Calculated properties

MgCd$_{2}$ZnO$_{4}$ (Cmmm) / MACE-MPA-0 (machine-learned potential) / bulk modulus: 113 GPa
Mg$_{6}$TiO$_{8}$ (Fm$\bar{3}$m) / MACE-MPA-0+D3(BJ) (machine-learned potential) / bulk modulus: 151 GPa
InGa$_{3}$Te$_{2}$S$_{2}$ (Pm) / PET-OMAD-S+D3(BJ) (machine-learned potential) / bulk modulus: 35 GPa
RbAuS2 (P4/mbm) / r²SCAN / bulk modulus: 28 GPa
WMoAl$_{2}$ (P4mm) / GGA-PBEsol / bulk modulus: 187 GPa
YAlO2S (P4mm) / GGA-PBEsol / bulk modulus: 125 GPa
Fe$_{2}$Pt$_{3}$Ni$_{4}$ (C2/m) / PET-OMat-S (machine-learned potential) / bulk modulus: 124 GPa
Pt$_{5}$Al (Cmmm) / GGA-PBEsol / bulk modulus: 263 GPa
Mo$_{3}$PtSe$_{3}$STe$_{4}$ (Cm) / PET-MAD-S 1.6 (machine-learned potential) / bulk modulus: 63 GPa
NbVIr6 (P-6m2) / r²SCAN / bulk modulus: 341 GPa
Al$_{5}$AsTe$_{3}$Se (Imm2) / PET-OMAD-S (machine-learned potential) / bulk modulus: 58 GPa
Mg$_{5}$Ta$_{4}$ (I4/mmm) / PET-OMAD-S (machine-learned potential) / bulk modulus: 71 GPa
ScPdGa (P-62m) / PET-OMat-S (machine-learned potential) / bulk modulus: 104 GPa
Mn$_{3}$BeSe$_{4}$ (P$\bar{4}$3m) / SevenNet-l3i5 (machine-learned potential) (remark: not the ground state) / bulk modulus: 65 GPa
Cu2HgSnS2Se2 (Fmm2) / PET-OMat-S (machine-learned potential) / bulk modulus: 56 GPa
cubic CaSiO3 perovskite (Pm-3m) / MACE-MPA-0 (machine-learned potential) / bulk modulus: 225 GPa [expt.: bulk modulus 232 GPa (cubic perovskite, extrapolated to zero pressure, with K' = 4.8, multiple-anvil P-V-T)]
Mg$_{2}$Al$_{3}$GaO$_{8}$ (R$\bar{3}$m) / SG4 / bulk modulus: 188 GPa
cesium lead tribromide (Cmcm) / PET-MAD-S 1.6 (machine-learned potential) / bulk modulus: 17 GPa [expt.: CsPbBr3 (orange 3D perovskite, Pnma): bulk modulus 15 GPa (single crystal, high-pressure single-crystal XRD)]
Mo$_{6}$CuPt (Pm$\bar{3}$) / r²SCAN / bulk modulus: 268 GPa
HfWSi$_{2}$C$_{4}$ (P3m1) / PET-MAD-S 1.6 (machine-learned potential) (remark: doubtful: the cell is unstable against strain in DFT) / bulk modulus: 198 GPa
CaY2Cu6 (P6/mmm) / GGA-PBEsol / bulk modulus: 79 GPa
ZrRuIrAl (F$\bar{4}$3m) / SG4 / bulk modulus: 225 GPa
Fe4Sb4Se3S (P1) / MACE-MPA-0 (machine-learned potential) / bulk modulus: 114 GPa
Mo2V3Co (R-3m) / GGA-PBEsol / bulk modulus: 242 GPa